Calculated properties

According to r²SCAN, Zn$_2$GeS$_4$ (I$\bar{4}$2m) has a crystal density of 3.70 g cm⁻³ and a formation energy with respect to competing phases of 6 meV atom⁻¹.
According to Boltzmann equation in r²SCAN+rVV10, with Se's mass set to 127.6, Sr$_2$Bi$_2$Se$_5$ (P$\bar{3}$m1) (temperature: 300, mass of: Se, mass: 127.6) has a r2SCAN Boltzmann-transport lattice thermal conductivity κ$_{lat}$ at 300 K, averaged over x, y and z, with the mass of one element artificially changed of 1.69 W/mK, a phonon thermal conductivity κ$_{ph}$ in the highest-κ direction at 300 K, from the Boltzmann equation with r2SCAN and a modified mass for one element of 2.20 W/mK, a lattice thermal conductivity along the least conductive direction at 300 K (BTE, r2SCAN, one element's atomic mass modified) of 0.67 W/mK, a ratio of maximum to minimum directional lattice thermal conductivity at 300 K from the Boltzmann transport equation with r2SCAN and an altered atomic mass for one element of 3.26, a κ$_{lat}$ (avg., isotopically pure, 300 K, r2SCAN-BTE, mass of one element modified) of 1.70 W/mK and a mean phonon Γ/ω at 300 K (r2SCAN BTE, atomic mass of one species altered) of 2.09 %.
According to r²SCAN, HfZrO4 (P21) has an atomic volume of 11.3 Å³/atom.
At the r²SCAN level, double perovskite La$_2$MgTiO$_6$ shows a low-frequency dielectric constant of 31.8. Measurements on it find a static permittivity of 29 (ceramic, microwave frequency).
According to r²SCAN with independent particles and HSE06's gap, where absorption reaches 1 per μm, 2H-CuScO$_2$ (P6$_3$/mmc) (gap: HSE06, wavelength: 589, thickness: 500) (remark: by direct transitions alone, 0.08 eV above the indirect gap) has a photon energy at α = 1 × 10⁴ cm⁻¹ of 3.75 eV.
At the r²SCAN level, InSiS$_3$ (P$\bar{3}$1m) shows an e-ph coupling parameter for 0.05 doped holes per atom using the r²SCAN functional of 0.435, a r2SCAN ω$_{ln}$ for hole doping of 0.05 per atom of 19.1 meV, a r2SCAN-based critical temperature for superconductivity in anisotropic theory under p-type doping of 0.05 holes per atom of 1.3 K and a SC transition temperature (r2SCAN, hole-doped, 0.05 h⁺/atom) of 1.2 K.
According to r²SCANh, Ga$_4$GeSb$_2$Se (I$\bar{4}$2m) has an atomic volume of 26.1 Å³/atom.
According to r²SCAN, Li$_3$YMg$_4$ (Im$\bar{3}$m) has a total magnetic moment per atom of 0.29 μ_B/atom.
At the r²SCAN level, SrMgIn$_3$ (I$\bar{4}$m2) shows a heat of formation of -0.44 eV per atom.
At the Boltzmann equation in PET-MAD, on a structure that the potential relaxed and DFT didn't level, CdGeP$_2$ (I$\bar{4}$2d) (temperature: 300) shows a proportion of lattice thermal conductivity due to interband phonon tunnelling at 300 K (Boltzmann transport, machine-learned interatomic potential) of 0.86 %, a proportion of heat-carrying phonon scattering due to 4-phonon interactions at 300 K (Peierls-Boltzmann equation, machine-learning force field) of 10.5 %, a thermal-conductivity-weighted median phonon mean free path at 300 K from the BTE with a machine-learning interatomic potential of 314.9 nm, a κ$_{ph}$(300 K) along a from Boltzmann transport with a machine-learned force field of 13.47 W/mK, a lattice thermal conductivity along the b axis at 300 K from the Boltzmann transport equation with a machine-learning potential of 13.47 W/mK and a c-axis lattice thermal conductivity at 300 K from the Boltzmann transport equation with a machine-learned potential of 12.79 W/mK. Experimentally, it has a thermal conductivity of 11 W/(m K) (300 K) and a thermal conductivity of 11 W/(m K) (chalcopyrite, 300 K).
According to r²SCAN with the gap of HSE06, with independent particles, Ba3SnO5 (I4/mcm) has a largest principal refractive index in the long-wavelength limit of 1.93 and an E$_0$ (Wemple-DiDomenico model) of 9.1 eV.
According to r²SCAN+rVV10, CuSn$_2$As$_3$ (Cc) has a bulk modulus B$_0$ of 66 GPa.
According to GGA-PBEsol, Fe$_2$CoAl (P4/nmm) has an e-ph-limited resistivity at 300 K, minimised over current direction of 10.01 μΩ cm, a mean spin polarisation of the phonon-limited current of 76 %, an abs(mean current spin polarization), e–ph scattering only of 76 % and a max. current spin polarization P$_{max}$ over all directions (e–ph scattering only) of 84 %.
At the HSE06 level, Mg$_2$TeO$_5$ (C2/c) shows a calculated min. direct gap of 4.69 eV, a calculated band gap with SOC of 4.54 eV, a crystal density of 4.81 g cm⁻³ and a formation energy with respect to competing phases of 10 meV atom⁻¹.
At the r²SCAN level, β-Gd$_2$B$_4$O$_9$ shows a G of 87 GPa and a tensile modulus of 221 GPa.
At the r²SCAN level, Bi$_4$O$_7$ (P$\bar{1}$) shows a heat of formation of -1.19 eV per atom.